compound & symmetry & case & measured & method & remark & result \\
\hline
orthorhombic intermetallic IrPt$_{2}$Cu & Pmmm & - & - & r²SCAN & - & softest optical mode frequency at q = 0 (negative if unstable) 96.55 cm⁻¹ \\
Al5PAs4 & Imm2 & - & - & GGA-PBEsol & doubtful & CBM effective mass 0.31 m₀ \\
hexagonal molybdenum tantalum aluminum carbide MoTaAlC & P6$_{3}$mc & - & - & HSE & - & theoretical E$_{g}$ 0.0 eV \\
orthorhombic Ag$_{3}$Au$_{3}$TaNbS$_{8}$ & C222 & - & - & HSE & - & theoretical E$_{g}$ 1.9 eV \\
cubic intermetallic IrAg$_{7}$ & Fm$\bar{3}$m & (001) biaxial strain, ε = +1.5% & - & r2SCAN+SOC & - & near-Fermi-level density of states (DOS, window half-width ≈ 0.2 eV) 0.402 states/eV per atom; strain-induced change in total energy 2.147 meV per atom; average in-plane stress (tensile positive) 1.278 GPa \\
SrBiAsO6 & P312 & +1.2% biaxial strain in the (0001) plane & - & r²SCAN & without LO-TO splitting & maximum zone-center phonon frequency (no LO-TO splitting) 655 cm⁻¹ \\
trigonal copper nickel indium antimonide CuNi$_{2}$InSb & P3m1 & - & - & GGA-PBEsol & - & product of resistivity and electron mean free path in the ab plane 10.91 10⁻¹⁶ Ω m²; ρλ figure of merit for c-axis transport 22.24 10⁻¹⁶ Ω m²; ν$_{H}$ 0.323; longitudinal acoustic velocity (polycrystalline average) 4.748 km/s; isotropic aggregate V$_{S}$ 2.430 km/s; θ$_{D}$ from elastic constants 324.7 K \\
tetragonal potassium calcium antimonide KCaSb & P4/nmm & - & - & GGA-PBEsol & - & volume per atom 38 A^3/atom \\
orthorhombic In$_{2}$Al$_{2}$AsSb$_{3}$ & Pmm2 & - & - & HSE & - & theoretical E$_{g}$ 1.0 eV \\
CaB2O4 & Cccm & - & CaB2O4 (Pccn): volume = 10.35 Å³/atom (diffraction) & r2SCAN+D3(BJ) & - & volume per atom 9 A^3/atom \\
NiPt2Te6 & R-3 & - & - & r²SCAN & - & E$_{form}$ -0.4 eV atom⁻¹ \\
orthorhombic intermetallic LaScNiCu & Amm2 & using the LaYNiCu cell parameters & - & LDA & - & near-Fermi-level density of states (DOS, window half-width ≈ 0.2 eV) 0.921 states/eV per atom \\
tetragonal intermetallic Nb$_{3}$Mn$_{2}$Pd & P4/mmm & - & - & BLYP & - & E$_{form}$ -0.2 eV atom⁻¹ \\
PbSiC3 & R-3m & - & - & LDA & - & theoretical E$_{g}$ 0.0 eV \\
cubic Ag$_{3}$AsSe$_{4}$ & P$\bar{4}$3m & - & - & HSE & without LO-TO splitting & maximum zone-center phonon frequency (no LO-TO splitting) 265 cm⁻¹ \\
monoclinic copper phosphide CuP$_{2}$ & P2$_{1}$/c & - & - & GW (G0W0 from PBEsol) & - & theoretical min. direct gap 1.289 eV \\